- BiFeO3 (R3c): PET-OMat-S (machine-learned potential) (remark: not the ground state) cell volume per atom 12.9 A^3/atom [measured: volume = 12.46 Å³/atom (298 K, diffraction)]
- monoclinic Ge2O6Sn (#5): TPSS cell volume per atom 15.7 A^3/atom
- A15 Nb3Ga (Pm-3n), -3% uniaxial strain along [001]: DFT-PBE computed band gap Eg 0.00 eV [measured: unstrained Nb3Ga (A15, Pm-3n): band gap = 0 eV (a metal, no gap)]
- SnPtTe4 (P2/m), +2.4% uniaxial strain along [010]: LDA (VWN) density of states within about 0.2 eV of the Fermi energy 0.379 states/eV per atom
- orthorhombic MoPtNi intermetallic (#44), under uniaxial strain of -1% in the [001] direction: SevenNet-0 (machine-learned potential) elastic strain energy 0.575 meV atom⁻¹, applied uniaxial stress (σ > 0 for tension) -1.314 GPa
- tetragonal aluminium phosphate (#82): DFT-PBEsol cell volume per atom 15.8 A^3/atom [measured: AlPO4 (P3121): volume = 12.86 Å³/atom (diffraction)]
- rhombohedral chromium gallium oxide (CrGaO3) (#155): PBE+U total magnetic moment per atom 0.00 Bohr magnetons per atom
- orthorhombic tantalum vanadium tungsten nitride (TaVWN3) (#38): optB86b-vdW density of states within about 0.2 eV of the Fermi energy 0.418 states/eV per atom
- Mg2AgLi (Fm-3m), at 8 GPa: DFT-PBEsol (remark: without LO-TO splitting) highest Γ-point phonon frequency 391 1/cm
- rhombohedral B2CS (#160), (11-20)-plane biaxial strain: +2.4%: PBE0@PBE computed smallest direct gap 4.467 eV
- orthorhombic titanium niobium oxide (TiNbO4) (#44): revPBE total magnetic moment per atom 0.13 Bohr magnetons per atom
- monoclinic bismuth iodide (#12): PBE+D3(BJ) (remark: without LO-TO splitting) highest Γ-point phonon frequency 137 1/cm
- tetragonal lead germanide (PbGe4) (#119): MACE-MPA-0 (machine-learned potential) bulk modulus K 49 GPa
- cubic PtAu4 intermetallic (#229): RPBE (remark: doubtful) density of states within about 0.2 eV of the Fermi energy 0.471 states/eV per atom
- monoclinic titanium niobium tantalum carbide (TiNb2TaC4) (#10), under uniaxial strain of +1.2% in the [010] direction: DFT-r2SCAN a-axis length 5.423 Å, b 3.177 Å, c 5.434 Å, density ρ 8.710 g/cm^3, nearest-neighbor distance averaged over all atoms 2.209 Å, shortest Ti nearest-neighbour distance 2.195 Å
- orthorhombic tantala (#25), +1% strain along the [001] axis, no transverse cell relaxation: DFT-r2SCAN me* 0.60 m_e
- trigonal tin germanide (SnGe) (#156): PET-OMat-S (machine-learned potential) ΔHf 0.07 eV/atom
- GeSi3 (Cmcm): GFN1-xTB (tight binding) cell volume per atom 22.6 A^3/atom
- hexagonal Ga3NSe3 (#189), under 1.5 GPa: PBE+D3(BJ) hole effective mass (harmonic mean over directions) 1.188 m_e
- rocksalt indium(III) antimonide, (001)-plane biaxial strain: +1.5%: SevenNet-l3i5 (machine-learned potential) elastic strain energy 3.944 meV atom⁻¹, direction-averaged in-plane stress σip (positive for tension) 1.406 GPa
- orthorhombic AgSTeY (#25): DFT-r2SCAN cell volume per atom 25.9 A^3/atom
- CuAu-I ordered As2GaIn: PET-OMAD-S (machine-learned potential) cell volume per atom 25.4 A^3/atom
- HfNb3CN3 (Amm2): DFT-r2SCAN ΔHf -1.25 eV/atom
- tetragonal barium tin lead oxide (Ba2SnPbO6) (#123), P4/mmm atomic arrangement with 33% mixed pairs: DFT-r2SCAN energy difference ΔE with respect to the Fm-3m ordered configuration 6.007 meV atom⁻¹